DFT results

| compound | space group | case | theory | remark | result | observed |
|---|---|---|---|---|---|---|
| monoclinic Al<sub>8</sub>GaInP<sub>10</sub> | Cm, no. 8 | on the lattice of InGaAl8As10 | PBE | - | calculated min. direct gap 1.527 eV | - |
| monoclinic GaIMgSe<sub>2</sub> | P2/m, no. 10 | - | PBEsol | - | minimum optical phonon frequency ω<sub>min</sub> at the Γ point (imaginary modes negative) 33.76 cm-1 | - |
| monoclinic AlGa<sub>2</sub>InO<sub>6</sub> | Cm, no. 8 | -0.75% biaxial strain in the (010) plane | HSE06@PBE | - | calculated min. direct gap 3.698 eV | - |
| monoclinic NbO<sub>6</sub>TaV | C2/m, no. 12 | - | HSE03 | - | highest spin moment of any atom 1.705 μ_B | - |
| cubic O<sub>6</sub>Pb<sub>2</sub>SnZr | Fm-3m, no. 225 | - | r2SCAN | doubtful | hole effective mass m<sub>h</sub>* harmonically averaged over directions 0.818 m_0 | - |
| γ-N<sub>4</sub>Si<sub>3</sub> | Fd-3m, no. 227 | - | r2SCAN | - | length of lattice vector a 7.731 Å; ρ 4.033 g cm⁻³; average distance from each atom to its closest neighbor 1.803 Å; minimum first-shell distance around Si 1.773 Å; maximum first-shell Si–neighbour separation r<sub>max</sub> 1.877 Å | a = 7.738 Å (cubic spinel (gamma), powder, quoted from earlier experiment), density 3.93 g/cm³ (γ, structural data) |
| ScIn3N4 | Pm-3m | -4.5% biaxial strain in the (001) plane, other dimensions held | PBEsol | - | minimum optical phonon frequency ω<sub>min</sub> at the Γ point (imaginary modes negative) 109.5 cm-1 | - |
| tetragonal Co<sub>2</sub>FeIn | P4/mmm, no. 123 | - | PBEsol | - | average volume per atom 12.8 Å³/atom | Co2FeIn (Fm-3m): volume 11.67 Å³/atom (diffraction) |
| rhombohedral AlCo<sub>8</sub>W<sub>3</sub> | R3m, no. 160 | - | PBE | - | net magnetic moment μ 0.41 μB per atom | - |
| hexagonal CTiZr<sub>2</sub> | P6<sub>3</sub>/mmc, no. 194 | +1.6% biaxial strain in the (0001) plane | PET-OMat-S (machine-learned potential) | - | strain-induced change in total energy 7.840 meV per atom; average in-plane stress (tensile positive) 4.413 GPa | - |
| tetragonal CaMgN<sub>4</sub>Ta<sub>2</sub> | I-4m2, no. 119 | - | PBE | - | length of lattice vector a 4.442 Å; lattice constant c 9.073 Å; ρ 8.947 g cm⁻³; average distance from each atom to its closest neighbor 2.205 Å; minimum first-shell distance around Mg 2.223 Å; maximum first-shell Mg–neighbour separation r<sub>max</sub> 2.315 Å | - |
| orthorhombic Ca<sub>2</sub>Ni<sub>3</sub>O<sub>5</sub> | Immm, no. 71 | - | PBE | - | spin polarization around the Fermi energy -9.90 %; highest spin moment of any atom 1.222 μ_B | - |
| monoclinic Ni<sub>3</sub>PdSn<sub>4</sub> | Pm, no. 6 | - | PBEsol | - | density of states within about 0.2 eV of the Fermi energy 0.285 states/eV per atom | - |
| rhombohedral O<sub>6</sub>Sc<sub>2</sub>SrTi | R32, no. 155 | - | PBE | - | length of lattice vector a 5.591 Å; lattice constant c 14.34 Å; ρ 4.124 g cm⁻³; average distance from each atom to its closest neighbor 1.972 Å | - |
| ilmenite CdO<sub>3</sub>Sn | - | -1.5% biaxial strain in the (0001) plane | PBEsol+D3 | - | effective mass of electrons 0.16 m_0 | - |
| cubic CoF<sub>6</sub>Zr | - | - | PET-OMat-S (machine-learned potential) | - | average volume per atom 16.9 Å³/atom | volume 15.93 Å³/atom (diffraction) |
| monoclinic CdP<sub>4</sub> | P2<sub>1</sub>/c, no. 14 | - | PBEsol | - | G<sub>Hill</sub> 29.73 GPa; modulus of elasticity (Hill average) 77.37 GPa; Hill-averaged Poisson ratio 0.301; aggregate compressional wave velocity V<sub>P</sub> 5.170 km s⁻¹; v<sub>t</sub> (polycrystal) 2.757 km s⁻¹ | - |
| orthorhombic NiSi | Pnma, no. 62 | +1.12% shear strain between [100] and [010] | GFN1-xTB (tight binding) | doubtful: it relaxed to a cell whose proportions differ from the given one's by over 8% | strain-induced change in total energy 0.174 meV per atom; shear stress component 0.416 GPa | - |
| cubic O<sub>3</sub>PbTi | - | - | revTPSS | - | calculated bandgap 1.66 eV | - |
| TeZn | - | +3.6% biaxial strain in the (001) plane | PBE | - | hole effective mass m<sub>h</sub>* harmonically averaged over directions 0.151 m_0; strain-induced change in total energy 13.12 meV per atom; average in-plane stress (tensile positive) 1.950 GPa | unstrained TeZn (F-43m): hole mass 0.6 m_e (300 K) |
| beta-CoH<sub>2</sub>O<sub>2</sub> | - | - | PBE+D2 | doubtful: it includes the strain energy of another functional's geometry | enthalpy of formation -0.83 eV per atom | formation enthalpy -539.7 kJ/mol (pink, 298.15 K) |
| NiPdGe2 | Pmn21 | -4.5% biaxial strain in the (001) plane, other dimensions held | r2SCAN | - | calculated bandgap 0.00 eV | - |
| orthorhombic MoNb<sub>2</sub>Se<sub>8</sub>W | Pmm2, no. 25 | -1.5% uniaxial strain along [001] | PBE+D3(BJ) | - | strain-induced change in total energy 2.304 meV per atom; uniaxial stress (+ tensile, − compressive) -2.402 GPa | - |
| monoclinic Nb<sub>2</sub>Ru<sub>5</sub>Ti<sub>3</sub> | P2/m, no. 10 | +1.6% uniaxial strain along [100], other dimensions held | PBEsol | - | calculated bandgap 0.00 eV | - |